Task: estimate the r2SCAN meta-GGA result for MgHf3Zn2Al18 (Pmm2, No. 25).
Answer: decomposition energy (negative if stable) 45 meV/atom, E_coh 3.88 eV/atom and density of states at the Fermi level 0.32 per eV per atom

Task: estimate the the study of a defect (r2SCAN, along one configuration coordinate) result for the point defect Co_Ni in KNi2AlO6 (R-3, No. 148).
Answer: acceptor emission bandwidth at RT 0.32 eV and total Huang-Rhys (HR) factor of the defect centre 3.0

Q: What does r2SCAN+U give for MnHfO3 (R-3, No. 148)?
A: The calculated smallest valence-to-conduction band separation at the same k-point is 4.04 eV and the calculated SOC-corrected band gap is 3.88 eV.

Q: What does r2SCAN meta-GGA give for defect chalcopyrite mercury gallium sulfide?
A: The G-modulus is 23 GPa and the E is 59 GPa.

Task: estimate the r2SCAN meta-GGA result for CaCdHfS4 (P4122).
Answer: donor level depth EC − ED (hydrogenic model) 27.8 meV, orbit radius of a donor electron in the hydrogenic model 18.0 Å and static permittivity εs in the screened Coulomb potential of a point charge 14.3

Q: What does r2SCAN+rVV10 give for Cu2InTe2 (I4/mmm, No. 139)?
A: The average volume per atom is 23.4 Å^3/atom.

Q: What does r2SCAN+rVV10 give for thallium gallium ditelluride (C2/c, No. 15)?
A: The average volume per atom is 33.1 Å^3/atom.
As measured, TlGaTe2 (I4/mcm) has a volume of 30.48 Å³/atom (diffraction).

Task: estimate the r2SCAN+rVV10 result for a (100)-oriented surface of ScIrO4 (P2_1/c, No. 14).
Answer: electron affinity (semilocal DFT) 5.23 eV and ionization energy (IE) calculated with a semilocal XC functional 5.47 eV

Q: What does r2SCAN meta-GGA give for BaTi9C6O6 (C2/m)?
A: The average volume per atom is 12.2 Å^3/atom.

Task: estimate the r2SCAN meta-GGA result for a (011)-oriented surface of Mn2Co11Pt7 (P-1, No. 2).
Answer: surface energy 1.97 J/m²

Task: estimate the r2SCAN+D4 result for Li2BiAsS4 (P2_1, No. 4).
Answer: G-modulus 12 GPa and E 32 GPa

Q: What does r2SCAN meta-GGA give for Ba2MgAl5Si2 (P-4m2, No. 115)?
A: The density is 3.54 g cm⁻³, the decomposition energy (negative if stable) is 14 meV/atom, the E_coh is 3.63 eV/atom and the density of states at the Fermi level is 0.31 per eV per atom.